DFT results

Within PET-OMat (a learned potential that was trained on PBE), at its own relaxed structure and not DFT's, BeAl6O10 [P21/c] is found to have a formation enthalpy of -2.99 eV/atom. As measured, BeAl6O10 (phase not stated) has a formation enthalpy of -1344.9 kcal/mol (298 K). Within vdW-DF2, SrFe2As2 [I4/mmm] is found to have a formation enthalpy of -0.50 eV/atom. Within r2SCANh, alpha-lithium zinc phosphate is found to have a formation enthalpy of -2.37 eV/atom. Within r2SCAN+D4, Fe2As [P4/nmm] is found to have a formation enthalpy of -0.05 eV/atom. Within revTPSS, rubidium carbonate (Rb2CO3) [P21/c] is found to have a formation enthalpy of -1.73 eV/atom. When Rb2CO3 (P21/c) is measured, the formation enthalpy is -273.22 kcal/mol (298 K). Within r2SCAN, Th3P4-type Nd3Te4 is found to have a formation enthalpy of -1.68 eV/atom. orthorhombic calcium metagermanate perovskite was studied in LAK, where its formation enthalpy equals -2.45 eV/atom. When CaGeO3 (P-1) is measured, the formation enthalpy is -1280 kJ/mol (298 K, thermochemical tables). Within B3LYP, NaCl-type ytterbium arsenide is found to have a formation enthalpy of -0.95 eV/atom. Measurements on YbAs (Fm-3m) find a formation enthalpy of -61.8 kcal/mol (NaCl structure).